Computed values

CsCeCuS3 (Cmcm) was studied in r2SCAN meta-GGA, where its net magnetization equals 0.00 μB/atom.
orthorhombic LiTiIr2 (#63) was studied in r2SCAN meta-GGA, where its net magnetization equals 0.00 μB/atom.
Within r2SCAN meta-GGA, cubic NiBeSi (#216) is found to have a calculated E_g of 0.00 eV.
Within HSE06 hybrid DFT, orthorhombic Ba2OI2 (#72) is found to have a calculated lowest direct bandgap of 4.36 eV.
SrZrV2O8 (I-4) was studied in r2SCAN meta-GGA, where its volume per atom equals 11.8 Å^3/atom.
LiNb2O5 (Cmcm) was studied in r2SCAN meta-GGA, where its volume per atom equals 12.5 Å^3/atom.
ilmenite-type cadmium titanium oxide was studied in DD-r2SCANH with spin-orbit coupling, where its DD-r2SCANH minimum direct gap minus fundamental gap equals 0.09 eV.
Within HSE06 hybrid DFT, rhombohedral barium bromoiodide (#160) is found to have a calculated lowest direct bandgap of 4.33 eV. Experiment gives BaIBr (Pnma) a band gap of 5.58 eV (measured exciton peak).